Calculated properties

We ran rSCAN on tetragonal AlCuAg₂ (space group #123) and found that its average DOS within approximately ±0.2 eV of the Fermi level is 0.269 states/eV per atom and its avg. Fermi velocity vF is 11.63 10⁵ m/s. When monoclinic TaHfC₂ (space group #12) (P4/mmm ordered phase) is calculated with DFT-LDA, the calculated Eg is 0.00 eV. When orthorhombic MoIrO₅ (space group #51) is calculated with DFT (PBEsol), the minimum optical phonon frequency ω_min at the Γ point (imaginary modes negative) is 91.43 cm⁻¹. We ran DFT-LDA on monoclinic Li₆F₅Br (space group #10) (remark: doubtful) and found that its reciprocal of the direction-averaged inverse hole effective mass is 0.558 mₑ. When monoclinic In₂GeSiO₇ (space group #8) is calculated with DFT (PBE), the mean atomic volume is 12.8 Å³/atom. We ran DFT (PBE) on BeCo (space group Pm-3m) and found that its cell parameter a is 2.591 Å, its ρ is 6.483 g/cc and its average nearest-neighbour interatomic distance is 2.244 Å. Experimentally, BeCo (Pm-3m) has a = 2.615 Å (CsCl type) and a density of 6.307 g/cm³ (X-ray density). When orthorhombic AlGaAsSb (space group #25) is calculated with PET-OMAD-S (machine-learned potential), the VRH shear modulus G is 32.24 GPa, the Young's modulus E in the Hill approximation is 81.09 GPa, the isotropic Poisson ratio (VRH) is 0.258, the empirical Vickers hardness estimate is 4.868 GPa, the longitudinal wave velocity of the polycrystalline aggregate is 4.570 km/s and the speed of sound (shear waves, polycrystal) is 2.610 km/s. When nickel (Ni) ((111)-layered antiferromagnetic order) is calculated with DFT (PBEsol) (remark: doubtful: the average over energy may be far from the value at the Fermi level itself, and can even change the other way), the average DOS within approximately ±0.4 eV of the Fermi level is 2.066 states/eV per atom. We ran PBE+D3 on orthorhombic Al₂AsNO₈ (space group #16) (remark: doubtful) and found that its reciprocal of the direction-averaged inverse hole effective mass is 5.779 mₑ. We ran DFT (PBE) on Ta2MoN3 (space group P-6) and found that its ρλ along the c-axis is 13.30 10⁻¹⁶ Ω m². When wurtzite lithium bromide (under uniaxial strain of -1.5% in the [1-100] direction) is calculated with DFT (PBEsol) (remark: without LO-TO splitting), the highest-frequency Γ mode without LO–TO splitting is 337 cm⁻¹. In the lab, LiBr (Fm-3m) shows a highest zone-centre phonon of 171 cm⁻¹ (film, 295 K, far-infrared transmission minimum). When Hf3ZrTi2N6 (space group P-1) (+1.6% biaxial strain in the (001) plane) is calculated with r²SCAN+SOC, the average DOS within approximately ±0.4 eV of the Fermi level is 0.370 states/eV per atom. We ran DFT (PBE) on rhombohedral NbTaLi₂O₆ (space group #148) (+3.6% biaxial strain in (0001), no Poisson relaxation) and found that its average nearest-neighbour interatomic distance is 2.048 Å, its minimum first-shell distance around O is 2.016 Å and its maximum distance from O to its first-shell neighbors is 2.173 Å. We ran DFT-LDA on tetragonal Cd₄HgS₄Se (space group #119) (fixed PbCd₄S₄Se cell) and found that its calculated minimum direct band gap is 0.290 eV. When orthorhombic barium titanium oxide (BaTiO₃) (space group #63) (at 4 GPa) is calculated with DFT (r2SCAN), the mean atomic volume is 12.9 Å³/atom. Experiment gives BaTiO3 (R3m) at ambient pressure a volume of 12.84 Å³/atom (diffraction). We ran DFT (PBE) on orthorhombic Zn₂MgO₃ (space group #44) (at 20 GPa) and found that its me* is 0.26 mₑ. We ran PBE+D3(BJ) on monoclinic indium(II) sulfide (InS) (space group #12) (ε_biax = -1% in the (001) plane) and found that its reciprocal of the direction-averaged inverse hole effective mass is 0.325 mₑ, its strain energy is 1.169 meV/atom and its average of the two in-plane principal stresses (tension taken as positive) is -0.794 GPa. We ran DFT-LDA on monoclinic Ga₃AlP₄ (space group #8) and found that its average P-site bond length (4 nearest neighbors) is 2.342 Å. When tetragonal CaNa₂OF₂ (space group #123) (+1% biaxial strain in (001), no Poisson relaxation) is calculated with DFT (PBEsol), the strain energy is 0.722 meV/atom and the average of the two in-plane principal stresses (tension taken as positive) is 1.070 GPa. When 4H-elemental silver (space group #194) is calculated with WC, the K0 is 115 GPa. When Ag (phase not stated) is measured, the bulk modulus is 104.6 GPa (160 K, isothermal). We ran DFT (PBEsol) on monoclinic Pt₄GeSi₃ (space group #6) (under uniaxial strain of -1% in the [010] direction) and found that its mean atomic volume is 15.2 Å³/atom. We ran DFT (PBEsol) on LiInHf2O6 (space group R3) (-1% uniaxial strain along [0001]) and found that its mean atomic volume is 12.0 Å³/atom. When omega-phase niobium metal is calculated with PW91, the calculated Eg is 0.00 eV. Experimentally, Nb (phase not stated) has a band gap of 0 eV (a metal, no gap). When monoclinic Cd₆Se₅Te (space group #8) is calculated with DFT (r2SCAN), the formation energy is -0.71 eV per atom.